With TM, we obtain for tetragonal Au2Ga [I4/mmm] an E_form of -0.1 eV per atom. With SevenNet-l3i5 (machine-learned potential), we obtain for cubic NbO6RuSr2 [Fm-3m] an E_form of -2.4 eV per atom. With rev-vdW-DF2, we obtain for monoclinic Ge4SSeTe2 [Pm] (1/1 superlattice) an optical transition energy (median) of 2.383 eV. With TM, we obtain for hexagonal ordered Hf0.5Zr0.5B2 [P6/mmm] (2/2 superlattice) an E_form of -1.1 eV per atom. With SCAN, we obtain for rocksalt TeZn (remark: doubtful: it includes the strain energy of another functional's geometry) an E_form of -0.1 eV per atom. In experiments on TeZn (F-43m), the formation enthalpy is -28.1 kcal/mol, or -0.609 eV/atom (298 K). Calculations on orthorhombic ordered Hf0.5Ti0.5Ag [Pmm2] (3/3 superlattice) with DFT (PBEsol) yield a N(E) within ~0.4 eV of E_F of 0.579 states/eV per atom. Calculations on orthorhombic Cd4Ir [Ccce] with PET-OMat-S (machine-learned potential) yield a V/N of 25 Å³/atom. Calculations on trigonal BiIn4 [P-3m1] with DFT (r2SCAN) (remark: doubtful: differences from other cells or methods may come from unequal k-meshes, smearings or other settings) yield a N(E) within ~0.4 eV of E_F of 0.441 states/eV per atom. With BLYP, we obtain for FeNi4 [I4/m] a N(E) within ~0.4 eV of E_F of 1.107 states/eV per atom, a near-E_F spin polarization of -60.81 % and a largest local magnetic moment (spin contribution) of 2.648 Bohr magnetons. With DFT (r2SCAN), we obtain for trigonal CNZr6 [P312] a V/N of 19 Å³/atom. Calculations on AlTe [P63/mmc] with DFT (PBEsol) yield a N(E) within ~0.4 eV of E_F of 0.332 states/eV per atom. Calculations on orthorhombic CaGa7MgSr [Pmm2] (1/1 superlattice) with PET-OMat-S (machine-learned potential) yield a θ_D from elastic constants of 268.0 K. With mBEEF, we obtain for orthorhombic AuPdSn8 [C222] (1/1 superlattice) a N(E) within ~0.4 eV of E_F of 0.397 states/eV per atom. With DFT (r2SCAN), we obtain for NaPoSeS [P2/c] (2 + 2 superlattice) (remark: doubtful) a N(E) within ~0.4 eV of E_F of 0.225 states/eV per atom. Calculations on orthorhombic NSnTi3 [Cmcm] with hybrid DFT (HSE06) yield a N(E) within ~0.4 eV of E_F of 0.420 states/eV per atom. Calculations on monoclinic AlSiTa [P21/m] (4/4 superlattice) with DFT (r2SCAN) yield a V/N of 15 Å³/atom. With DFT (PBEsol), we obtain for tetragonal Ru3Ta4W [P4/mmm] a calculated VBM–CBM gap of 0.0 eV. With rSCAN, we obtain for L12 FePt3 [Pm-3m] (remark: not the ground state) a N(E) within ~0.4 eV of E_F of 0.658 states/eV per atom, a near-E_F spin polarization of -26.78 % and a largest local magnetic moment (spin contribution) of 3.644 Bohr magnetons. In the lab, it shows an ordered moment of 3.3 μB (for Fe, neutron diffraction). Calculations on Ti2MgZnGa2 [P-3m1] (2 + 2 superlattice) with r2SCAN+D3(BJ)-ATM yield an E_form of -0.3 eV per atom. With MACE-MPA-0 (machine-learned potential), we obtain for tetragonal AlCr4InMn6 [P4/mmm] (1/1 superlattice) a V/N of 13 Å³/atom. With DFT (PBEsol), we obtain for monoclinic Co3NbRuTa [P2/c] (2/2 superlattice) a calculated VBM–CBM gap of 0.0 eV. Calculations on monoclinic Al2CrMoNb2V2 [Pm] (1/1 superlattice) with SevenNet-0 (machine-learned potential) yield an incompressibility of 179 GPa. Calculations on cubic AlCdPd2 [Fm-3m] with hybrid DFT (HSE06) yield a V/N of 16 Å³/atom. With hybrid DFT (HSE06), we obtain for tetragonal Ag2Cd2CsRbSe4 [P-4m2] (2/2 superlattice) a calculated VBM–CBM gap of 1.6 eV.